* Heusler Ni2MnIn: GGA-PBE volume 13.9 Å³/atom; vs experiment: volume = 14.01 Å³/atom (diffraction)
* cesium strontium bromide [Pnma], compare: mixture: LDA against the same mixture energy in LDA above the mixture of its competing phases 31 meV per atom
* CuCd2ScTe4 [R3m]: r²SCAN net moment 0.00 μB/atom
* brookite TiO2 [Pbca]: r2SCANh calculated band gap 3.61 eV; vs experiment: band gap = 3.2 eV (brookite, approximate)
* Cu2MgS2 [P-3m1]: HSE calculated least direct gap 2.17 eV, density 4.56 g/cm³, energy above competing phases 34 meV/atom
* Co3FeSe8 [R-3]: r2SCAN+rVV10 volume 16.5 Å³/atom
* RbBaTaSe4 [P21/m]: GGA-PBE net moment 0.00 μB/atom
* LiCaPO4 [P31c]: r2SCAN0 volume 11.4 Å³/atom; vs experiment: volume = 11.63 Å³/atom (diffraction)
* SrBiO2Cl [Cmcm]: HSE06+D3 net moment 0.00 μB/atom
* BaCS3 [Pnma]: r2SCAN+rVV10 volume 24.5 Å³/atom
* Be2SeS [I-42d]: HSE energy of formation -1.06 eV/atom
* RbBe2CN3 [C2]: r2SCAN+rVV10 density 2.63 g/cm³, energy above competing phases 17 meV/atom, cohesive energy 5.22 eV/atom
* Th3Mn2Co2Si4 [Immm]: r²SCAN density 8.33 g/cm³, energy above competing phases 34 meV/atom, cohesive energy 5.39 eV/atom, states at Fermi level 0.42 per eV per atom
* Th3P4-type Pa3As4: r²SCAN density 10.37 g/cm³, energy above competing phases -39 meV/atom, cohesive energy 5.56 eV/atom, states at Fermi level 1.31 per eV per atom
* Rh3CuGa2 [P-3m1]: r²SCAN energy to give off solid Ga 1.69 eV per atom
* Ba4Gd4Th12As19 [R3m]: r2SCAN+rVV10 energy of formation -1.55 eV/atom
* Na2Ca3Sb4 [P21/c]: r2SCAN+rVV10 volume 30.1 Å³/atom
* Sr6Fe2O9 [Cmmm]: r2SCAN+U largest atomic moment 3.70 μB, magnetisation 0.00 T, lead of parallel spins over the best other order -245.8 meV per magnetic atom
* ordered Mg0.5Cd0.5Se0.25S0.75 [P-4m2]: r²SCAN density 3.76 g/cm³, energy above competing phases 25 meV/atom, cohesive energy 3.33 eV/atom
* Hf2ZrO6 [Pmn21]: r²SCAN energy of formation -3.75 eV/atom
* YFe3Co2 [P6/mmm]: r²SCAN largest atomic moment 2.83 μB, magnetisation 1.45 T, size of the spin polarisation at Fermi level 51 %, lead of parallel spins over the best other order 167 meV per magnetic atom
* ZrAl3C3 [P-6m2]: r²SCAN volume 11.7 Å³/atom
* Li2V(PO4)F2 [Pc], element: Li: r2SCAN+U energy above rivals once emptied of Li 86 meV per atom
* silver tetrachloroaurate [I4/mcm]: GGA-PBE density 4.99 g/cm³, energy above competing phases 61 meV/atom, cohesive energy 2.24 eV/atom